crystal & space group & case & theory & remark & electron effective mass [m_e] & measured \\
\hline
Cd3Mg2SeTe4 & R3m & - & vdW-DF-cx & - & 0.11 & - \\
CdF2 & - & sheet & LDA & - & 0.55 & - \\
Mg5S3Se2 & Cm & - & AM05 & - & 0.22 & - \\
InGaO3 & C2/m & at 4 GPa & PBEsol & - & 0.19 & - \\
W3MoO12 & P4mm & at 8 GPa & LDA & doubtful: the gap is so narrow that the bands may be inverted & 0.21 & - \\
InO7Si2Y & C2 & -3% uniaxial strain along [001], other dimensions held & PBE & - & 0.48 & - \\
In4SSe3 & R3m & -0.8% biaxial strain in the (0001) plane & r²SCAN+D3(BJ) & - & 0.12 & - \\
GaIn3P4 & Amm2 & +0.75% biaxial strain in the (001) plane & GLLB-SC & - & 0.10 & - \\
Al3As2InP2 & Pmm2 & -0.8% uniaxial strain along [100] & r2SCAN & - & 0.30 & - \\
CdS4Y2 thiospinel & - & +3% biaxial strain in the (001) plane & GLLB-SC & - & 0.27 & - \\
Ge3O8Sn & Immm & - & PBEsol & - & 0.21 & - \\
LuGaAl2O6 & Cm & - & r2SCAN & - & 0.38 & - \\
CuLiNa2Se2 & P-6m2 & - & LDA & - & 0.09 & - \\
WZ indium phosphide & - & - & TASK & - & 0.12 & InP (P63mc): electron mass = 0.078 m_e (nanostructure, along c, magneto-photoluminescence up to 29 T) \\
zinc blende ZnO & - & - & LDA & - & 0.12 & ZnO (P63mc): electron mass = 0.28 m_e (density-of-states) \\
Ge2SSe & P21/m & +1.5% uniaxial strain along [010], other dimensions held & LDA & doubtful & 0.20 & - \\